Computed values

Task: estimate the DFT-HSE06 result for LaLu4AgS8 (space group R3m, #160).
Answer: computed minimum vertical band gap 2.992 eV and hole effective mass (harmonic mean over directions) 0.914 m₀

Q: What does DFT-r2SCAN give for Pd3Pt (space group I4/mmm)?
A: The near-Fermi-level density of states (DOS, window half-width ≈ 0.2 eV) is 1.965 states/eV per atom, the Fermi velocity averaged over the Fermi surface is 2.655 10⁵ m/s, the ħω_p (directional average) is 6.754 eV, the bare in-plane plasma frequency ωp,ab is 6.890 eV, the bare c-axis plasma frequency ωp,c is 6.472 eV and the direction-averaged ρλ is 4.617 10⁻¹⁶ Ω m².

Task: estimate the DFT-HSE06 result for SrCu4P2 (space group R-3m, #166) (remark: without LO-TO splitting).
Answer: highest-frequency Γ mode without LO–TO splitting 293 cm^-1

Q: What does DFT-HSE06 give for CuAg (space group I4_1/amd, #141) (remark: without LO-TO splitting)?
A: The highest-frequency Γ mode without LO–TO splitting is 188 cm^-1.

Q: What does DFT-r2SCAN give for Cu2Ag (space group Cmcm, #63)?
A: The volume per atom is 13.5 Å3/atom.

Task: estimate the DFT-HSE06 result for BaLa2InN (space group P4/mmm).
Answer: volume per atom 29.3 Å3/atom

Q: What does Stillinger-Weber (force field) give for Cd3ZnSe3Te (space group Pm, #6) (-2.4% (010) biaxial strain, out-of-plane dimension fixed) (remark: without LO-TO splitting)?
A: The highest-frequency Γ mode without LO–TO splitting is 315 cm^-1.

Q: What does DFT-r2SCAN give for NaLi3Br4 (space group Pm-3m, #221)?
A: The E_form is -1.83 eV per atom.

Q: What does DFT-r2SCAN give for Hg4Zn2S3Se3 (space group P3m1)?
A: The lowest Γ-point phonon frequency excluding acoustic modes (imaginary reported as negative) is 15.43 cm^-1.

Task: estimate the SevenNet-0 (machine-learned potential) result for Mg4AuAg2 (space group R-3m).
Answer: lowest Γ-point phonon frequency excluding acoustic modes (imaginary reported as negative) 54.73 cm^-1

Task: estimate the DFT-PBEsol result for InAuSn (space group F-43m, #216).
Answer: near-Fermi-level density of states (DOS, window half-width ≈ 0.2 eV) 0.346 states/eV per atom, Fermi velocity averaged over the Fermi surface 10.66 10⁵ m/s, GH 16.95 GPa, Hill-averaged Young's modulus 47.30 GPa, second-order elastic constant C11 99.81 GPa and second-order elastic constant C12 62.98 GPa

Q: What does MACE-MPA-0 (machine-learned potential) give for Cs4OBrI (space group I4mm, #107)?
A: The B0 is 9 GPa.

Q: What does HSE06+D3(BJ) give for GaNH2 (space group R3m, #160)?
A: The computed electronic band gap is 5.06 eV.

Q: What does optB88-vdW give for LiCuInAlTe4 (space group I-4, #82)?
A: The hole effective mass (harmonic mean over directions) is 0.438 m₀ and the highest zone-center phonon frequency of the computed cell is 383.4 cm^-1.

Q: What does r²SCAN+D3(BJ) give for Hf2SSe2Te (space group P3m1, #156) (-0.75% uniaxial strain parallel to [11-20])?
A: The unit cell dimension a is 3.765 angstrom, the c-axis lattice parameter is 12.61 angstrom, the ρ_calc is 7.268 g cm⁻³, the ⟨dNN⟩ is 2.656 angstrom, the shortest Se nearest-neighbour distance is 2.641 angstrom and the longest Se–neighbour distance in the first coordination sphere is 2.689 angstrom.

Q: What does DFT-PBEsol give for Ti3B4 (space group Immm, #71)?
A: The electron-phonon coupling strength λ is 0.206 and the electron mean free path (EMFP) at 300 K is 12.14 nm.

Q: What does DFT-PBEsol give for Heusler MnPd2In (at a pressure of 10 GPa) (remark: without LO-TO splitting)?
A: The highest-frequency Γ mode without LO–TO splitting is 215 cm^-1.

Task: estimate the DFT-r2SCAN result for BaNiZnAl2 (space group I4mm, #107) (remark: without LO-TO splitting).
Answer: highest-frequency Γ mode without LO–TO splitting 282 cm^-1

Task: estimate the PET-MAD-S 1.6 (machine-learned potential) result for K2CaMgP2 (space group P-4m2, #115).
Answer: second-order elastic constant C44 12.17 GPa, Hill-averaged Poisson ratio 0.251, vL (polycrystal) 5.107 km/s, isotropic aggregate VS 2.946 km/s and Debye temperature from elastic constants 320.8 K

Q: What does GAM give for LaAgHgGa2 (space group F222)?
A: The near-Fermi-level density of states (DOS, window half-width ≈ 0.4 eV) is 0.607 states/eV per atom.

Q: What does DFT (LDA) give for InTaF6 (space group Fm-3m, #225)?
A: The εs is 7.8.

Q: What does DFT-PBEsol give for Mg2CaBN3 (space group P63/mmc)?
A: The E_form is -0.88 eV per atom.

Q: What does HSE06+D3(BJ) give for Ga2TeSe (space group R3m, #160)?
A: The computed minimum vertical band gap is 1.200 eV.
When GaTe0.5Se0.5 (alloy, monoclinic, C2/m) is measured, the band gap is 1.8 eV (nanostructure, photoluminescence).

Task: estimate the DFT-PBEsol result for BeZn2SSe2 (space group Imm2, #44).
Answer: isotropic aggregate VS 2.773 km/s and Debye temperature from elastic constants 342.5 K

Q: What does DFT (LDA) give for BaCoNiAs2 (space group I-4m2, #119) (cell parameters taken from BaCoNiP2)?
A: The magnetic moment is 0.09 μB per atom.

Q: What does optB88-vdW give for Mn2CoIn (space group F-43m, #216) (remark: not the ground state)?
A: The magnetic moment is 1.92 μB per atom.
Experimentally, it has a saturation moment per atom of 0.475 μB (polycrystal, 5 K, SQUID).

Task: estimate the SCAN result for ZrCr5Ga2 (space group P-4m2, #115).
Answer: computed electronic band gap 0.00 eV

Q: What does SOGGA11 give for CaMgPtGe2 (space group I-4m2)?
A: The near-Fermi-level density of states (DOS, window half-width ≈ 0.2 eV) is 0.322 states/eV per atom.

Task: estimate the DFT (LDA) result for CsRbSi2H4 (space group P1, #1).
Answer: computed electronic band gap 1.87 eV

Task: estimate the DFT (LDA) result for Ti6PdAu (space group Pm-3, #200).
Answer: volume per atom 15.3 Å3/atom

Q: What does DFT-PBEsol give for RuCo5 (space group P-62m)?
A: The magnetic moment is 0.98 μB per atom.

Task: estimate the OFR2 result for Mg3CdTe4 (space group P-43m, #215) (-1.5% uniaxial strain parallel to [111]).
Answer: E(ε) − E(0) 1.236 meV/atom and uniaxial normal stress (compression negative) -0.737 GPa